Simulation summary

When SnSe (orthorhombic (GeS-type, Pnma)) is measured, the ionisation energy is 4.92 eV ((100) face, XPS secondary cut-off). We ran HISS on a 2D slab of monoclinic tin selenide (SnSe) (P2_1/m, No. 11) (1-layer) (remark: doubtful: the cells may differ in a second way, such as a distortion that only some of them made, so their differences needn't come from the stated change) and found that its E_vac − E_VBM is 4.74 eV.